First-principles data

- RuSn in P213: DFT (r2SCAN) volume per atom 17.1 Å^3/atom
- NaO₂Tb in I4₁/amd, no. 141: DFT (r2SCAN) density ρ 6.46 g/cc, energy relative to competing phases -118 meV atom⁻¹
- Ba₄HgO in Cmcm, no. 63: r2SCAN, from the optical spectrum free-carrier plasma frequency ωp 1.58 eV
- AsIrLa in I4₁md, no. 109: phonons alone in PBEsol, at 300 K electron MFP at 300 K 1.8 nm
- AsS₄Y₅ in I4/m, no. 87: isotropic Eliashberg theory in r2SCAN superconducting Tc within the isotropic approximation to Eliashberg theory 1.5 K
- BaTa4O6 in P4/mmm, temperature: 300: Boltzmann equation in PET-MAD, on a structure that the potential relaxed and DFT didn't (remark: without scattering by electrons; metallic, and in good metals electrons carry most of the heat; the lattice part leaves out scattering by electrons, so may be too high) lattice thermal conductivity along the b axis at 300 K from the Boltzmann transport equation with a machine-learning potential 13.01 W/m·K, κph ∥ c (300 K, BTE, ML potential) 6.67 W/m·K
- alpha-Si3N4 in P31c, temperature: 300: Boltzmann equation in PBEsol average lattice thermal conductivity at 300 K from the Boltzmann transport equation (PBEsol) 119.79 W/m·K, lattice thermal conductivity along the least conductive direction at 300 K (BTE, PBEsol) 108.28 W/m·K, ratio of κph in the most conductive direction to that in the least conductive (300 K, Boltzmann equation, PBEsol) 1.32, PBEsol-BTE average phonon linewidth normalized by frequency at 300 K 0.21 %, coherence fraction κC/κL at 300 K (PBEsol, BTE) 0.43 %; vs experiment: thermal conductivity = 59 W/(m K) (300 K)
- CaMn₂O₆Sn in R3, no. 146: r2SCAN+U net spin moment 0.80 Bohr magnetons per atom
- Th3OsPt2 in Pnma, (010) surface: DFT (r2SCAN) surface energy γ 0.97 J m-2
- Ag₂BeSiTe₄ in I-4, no. 82: r2SCAN+rVV10 shear modulus μ 20 GPa, elastic modulus (E) 52 GPa
- Ca₂InO₆Ta in R3, no. 146: Boltzmann equation in the hybrid HSE06 wave-like tunneling fraction of κL at 300 K from the Boltzmann transport equation with HSE06 6.23 %, ratio of largest to smallest principal lattice thermal conductivity at 300 K from the phonon Boltzmann equation at the HSE06 level 1.22, lowest principal lattice thermal conductivity (LTC) at 300 K from an HSE06 phonon BTE calculation 5.46 W/m·K, average phonon linewidth as a percentage of frequency at 300 K from a BTE calculation at the HSE06 level 2.38 %, orientation-averaged phonon thermal conductivity at 300 K calculated with the HSE06 hybrid functional 6.26 W/m·K
- BaCdSe₂ in Pnma, no. 62: hybrid DFT (HSE06) theoretical smallest direct gap 2.07 eV
- Cd₄Na₃ in Immm, no. 71: r2SCAN+rVV10 net spin moment 0.00 Bohr magnetons per atom
- BaCoMgN₂ in C2/m, no. 12, temperature: 300, mass of: Mg, mass: 63.0: Boltzmann equation in r2SCAN, with Mg's mass set to 63 (remark: without scattering by spins) r2SCAN lattice thermal conductivity κ_lat in the b direction at 300 K from the Boltzmann transport equation with one element's mass altered 4.16 W/m·K, κph ∥ c (300 K, phonon BTE, DFT-r2SCAN, modified mass for one element) 3.89 W/m·K
- Cs₂Te₃ in Cmc2₁, no. 36, (111) slab: DFT (r2SCAN) surface energy γ 0.16 J m-2
- Ba₃IrO₅ in Immm, no. 71: DFT (r2SCAN) volume per atom 16.7 Å^3/atom
- C₂Nb₂Zr in Immm, no. 71: phonons alone in r2SCAN, at 300 K electron mean free path λ at 300 K (r2SCAN, with any SOC correction) 10.3 nm, phonon-limited electrical resistivity at 300 K (r2SCAN, including any spin-orbit correction) 17.57 uOhm cm
- perovskite IrO₃Sr in Pnma, no. 62: DFT (r2SCAN) volume per atom 12.3 Å^3/atom
- Au₃Bi₄La₃ in I-43d, no. 220: Boltzmann equation in r2SCAN relative coherence contribution to the lattice thermal conductivity at 300 K (BTE, r2SCAN) 9.25 %, max/min LTC anisotropy at 300 K (DFT-r2SCAN + BTE) 1.00, lowest directional κL at 300 K (r2SCAN, phonon BTE) 1.32 W/m·K, mean fractional phonon linewidth at T = 300 K from r²SCAN Boltzmann transport calculations 1.66 %, directionally averaged lattice contribution to the thermal conductivity at 300 K (DFT, r2SCAN) 1.32 W/m·K
- Mn₂Na₃O₆Sb in C2/m, no. 12: r2SCAN+U volume per atom 11.7 Å^3/atom; vs experiment: volume = 11.72 Å³/atom (298 K, diffraction)
- Fe₂La₇Li₂NaO₁₆ in Cm, no. 8: DFT (r2SCAN) net spin moment 0.00 Bohr magnetons per atom
- Al₈Mn₄Tb in I4/mmm, no. 139, (001) slab: DFT (r2SCAN) vacuum work function 3.59 eV
- Al₁₀Fe₂Y in Cmcm, no. 63: DFT (r2SCAN) density ρ 3.91 g/cc, energy relative to competing phases -15 meV atom⁻¹, cohesive energy Ec 4.10 eV/atom, electronic density of states at the Fermi level N(EF) 0.28 per eV per atom
- Cu2Mg3O5 in C2/m: r2SCAN+U formation energy from the elements -1.85 eV/atom